Simulation summary

When the scandium copper tin nitride Sc₂CuSnN₄ [P6̄m2] is calculated with PET-OMAD-S (machine-learned potential) (remark: without LO-TO splitting), the highest zone-center phonon is 669 cm⁻¹.
When HfSnO4 [R-3m] (at 2.5 GPa) is calculated with GGA-PBEsol (remark: without LO-TO splitting), the highest zone-center phonon is 566 cm⁻¹.
We ran MACE-MPA-0 (machine-learned potential) on the lutetium silicide LuSi₂ [P6/mmm] (biaxially strained by +1% in the (0001) plane) (remark: without LO-TO splitting) and found that its highest zone-center phonon is 408 cm⁻¹.
When the gallium aluminum antimonide GaAlSb₂ [C2/m] is calculated with PET-OMAD-S (machine-learned potential) (remark: without LO-TO splitting), the highest zone-center phonon is 259 cm⁻¹.
We ran MEAM (force field) on MgAl₃ intermetallic [Cmmm] (biaxially strained by -1.5% in the (001) plane) (remark: without LO-TO splitting) and found that its highest zone-center phonon is 339 cm⁻¹.
When Al₅Ga₃ intermetallic [C2/m] is calculated with PET-OMAD-S (machine-learned potential) (remark: doubtful; without LO-TO splitting), the highest zone-center phonon is 307 cm⁻¹.
We ran PET-OMat-S (machine-learned potential) on Ba₂Ca₃As₂O₂ [I4/mmm] (remark: without LO-TO splitting) and found that its highest zone-center phonon is 350 cm⁻¹.
We ran SevenNet-l3i5 (machine-learned potential) on Zn3TeO6 [R3] (remark: without LO-TO splitting) and found that its highest zone-center phonon is 651 cm⁻¹.
When RuRhAl₂ intermetallic [P4/mmm] ([110] axis strained uniaxially by -2%) is calculated with GGA-PBE (remark: without LO-TO splitting), the highest zone-center phonon is 371 cm⁻¹.
When fluorite-type NiSi₂ is calculated with PET-MAD-S 1.6 (machine-learned potential) (remark: without LO-TO splitting), the highest zone-center phonon is 330 cm⁻¹.
When beta-InSe (biaxially strained by -3% in the (0001) plane) is calculated with r²SCAN+D3(BJ)-ATM (remark: without LO-TO splitting), the highest zone-center phonon is 240 cm⁻¹. As measured, unstrained InSe (P63/mmc) has a highest zone-centre phonon of 226.7 cm⁻¹ (single crystal, Raman).
We ran SevenNet-0 (machine-learned potential) on HfZr2SiO8 [Amm2] (remark: without LO-TO splitting) and found that its highest zone-center phonon is 791 cm⁻¹.
We ran MS2 on the tungsten arsenide WAs₂ [I4/mmm] (remark: without LO-TO splitting) and found that its highest zone-center phonon is 202 cm⁻¹.
We ran EAM (force field) on Ti₂AlCu intermetallic [P4/mmm] (remark: without LO-TO splitting) and found that its highest zone-center phonon is 286 cm⁻¹.
We ran SevenNet-0 (machine-learned potential) on the lead calcium niobium oxide PbCaNb₂O₆ [P4/mmm] (remark: without LO-TO splitting) and found that its highest zone-center phonon is 675 cm⁻¹.
When Al₂PSb [R3m] (at 2 GPa) is calculated with GGA-PBEsol (remark: without LO-TO splitting), the highest zone-center phonon is 428 cm⁻¹.
We ran PET-MAD-S 1.6 (machine-learned potential) on LiAsSe₂ [C2/m] (C2/m starting geometry) (remark: without LO-TO splitting) and found that its highest zone-center phonon is 281 cm⁻¹.
When the lithium germanide Li₃Ge [Fm3̄m] is calculated with GGA-PBEsol (remark: without LO-TO splitting), the highest zone-center phonon is 399 cm⁻¹.
When Mo4ZrN5 [Immm] is calculated with PET-MAD-S 1.6 (machine-learned potential) (remark: without LO-TO splitting), the highest zone-center phonon is 627 cm⁻¹.
When A7 Sb (-2.25% strain along the [11̄00] axis, no transverse cell relaxation) is calculated with GGA-PBE (remark: without LO-TO splitting), the highest zone-center phonon is 146 cm⁻¹. Experiment gives unstrained Sb (A7 (Sb-I), R-3m) a highest zone-centre phonon of 149.8 cm⁻¹ (300 K, Raman spectroscopy).
We ran PET-OMat-S (machine-learned potential) on LaOF [R3̄m] (lattice fixed to that of YOF) (remark: without LO-TO splitting) and found that its highest zone-center phonon is 528 cm⁻¹.
When Al₂AsP [P3m1] (biaxially strained by +3% in the (101̄0) plane) is calculated with PBE+D3 (remark: without LO-TO splitting), the highest zone-center phonon is 398 cm⁻¹.
When rutile ZnF₂ (strained +2.25% in shear between [001] and [100]) is calculated with r²SCAN (remark: without LO-TO splitting), the highest zone-center phonon is 522 cm⁻¹. As measured, unstrained ZnF2 (rutile, P42/mnm) has a highest zone-centre phonon of 522 cm⁻¹ (single crystal, B2g mode).
When BePb₄SSe₄ [I4mm] is calculated with PET-MAD-S 1.6 (machine-learned potential) (remark: without LO-TO splitting), the highest zone-center phonon is 615 cm⁻¹.
When zinc-blende InN ([111] axis strained uniaxially by -1%) is calculated with GFN1-xTB (tight binding) (remark: without LO-TO splitting), the highest zone-center phonon is 428 cm⁻¹. Experiment gives InN (F-43m) a highest zone-centre phonon of 457 cm⁻¹ (film, Raman scattering).
We ran MACE-MPA-0+D3(BJ) (machine-learned potential) on the magnesium cadmium beryllium telluride MgCd₂BeTe₄ [Cm] (remark: without LO-TO splitting) and found that its highest zone-center phonon is 456 cm⁻¹.
When LiAgN₂O₄ [Cm] is calculated with SevenNet-l3i5+D3(BJ) (machine-learned potential) (remark: without LO-TO splitting), the highest zone-center phonon is 1343 cm⁻¹.
We ran GGA-PBEsol on a sheet of NbSe2 (-0.5% biaxial strain in its plane) (remark: without LO-TO splitting) and found that its highest zone-center phonon is 299 cm⁻¹.
When Se [P3₁21] (biaxially strained by -2.4% in the (0001) plane) is calculated with PBE+D3(BJ) (remark: without LO-TO splitting), the highest zone-center phonon is 198 cm⁻¹. Experimentally, unstrained Se (trigonal, P3121) has a highest zone-centre phonon of 233 cm⁻¹ (vibrational spectroscopy).
We ran GGA-PBE on Al3P2As [P3m1] (+1.6% biaxial strain in the (0001) plane) (remark: without LO-TO splitting) and found that its highest zone-center phonon is 420 cm⁻¹.
We ran GGA-PBE on hexagonal BaZrSe3 [P63/mmc] (remark: without LO-TO splitting) and found that its highest zone-center phonon is 287 cm⁻¹.
When the rubidium silver iodide Rb₂AgI₃ [P3̄m1] is calculated with GGA-PBEsol (remark: without LO-TO splitting), the highest zone-center phonon is 110 cm⁻¹.